DFT results

compound, symmetry, functional, result, lab value
Ti5Rh4Pt, P4/mmm, r2SCAN, bulk modulus 195 GPa, -
LiBaLuSe3, Cmcm, HSE06, calculated least direct gap 2.45 eV; calculated band gap with spin-orbit coupling 2.09 eV; calculated least direct gap with spin-orbit coupling 2.40 eV, -
monoclinic Fe2 O5 Te1, "P21/c, #14", HSE06, sizes of the largest moments within atomic spheres (Fe) 4.00 μB; sizes of the largest moments within atomic spheres (O) 0.12 μB, -
tetragonal Cu1 Ru1 Sc4, "P4/mmm, #123", r2SCAN, colour CIELAB (L*) 72; colour CIELAB (a*) 6; colour CIELAB (b*) 6; colour CIELAB (C*) 9, -
tetragonal Al1 Sb3 Zr2, "P-4m2, #115", r2SCAN, mean Bader basin volume (Zr) 15.8 Å³; mean Bader basin volume (Al) 15.0 Å³; mean Bader basin volume (Sb) 29.9 Å³, -
monoclinic Cu2 Ga1 Zn3, "C2/m, #12", r2SCAN, formation energy -0.1 eV per atom, -
tetragonal P2 Pd1 Th1, "I-4m2, #119", HSE06, calculated band gap with spin-orbit coupling 0.00 eV, -
tetragonal B1 C1 Ni1 Sc1, "P4/nmm, #129", r2SCAN, states at the Fermi level 0.17 per eV per atom, -
Ca2RuRh3Si4, P-4m2, r2SCAN, states at the Fermi level 0.33 per eV per atom, -
monoclinic Ag1 Al1 O8 Se2, "C2/m, #12", r2SCAN+SOC, valence spin splitting 0.00 meV; valence spin splitting coefficient α 0.00 eV Å; conduction spin splitting 0.00 meV; conduction spin splitting coefficient α 0.00 eV Å, -
Cu6I5Cl, P3m1, r2SCAN+rVV10, field gradient Vzz (Cl) 1.79 ×10²¹ V/m²; field gradient's asymmetry (Cl) 0.00; quadrupole coupling size (Cl) 3.54 MHz; highest NQR line (Cl) 1.77 MHz, -
monoclinic O5 Ta2, "C2/m, #12", HSE06, calculated band gap 3.8 eV, "O5 Ta2 (Amm2): band gap = 4.0 eV (powder, diffuse reflectance)"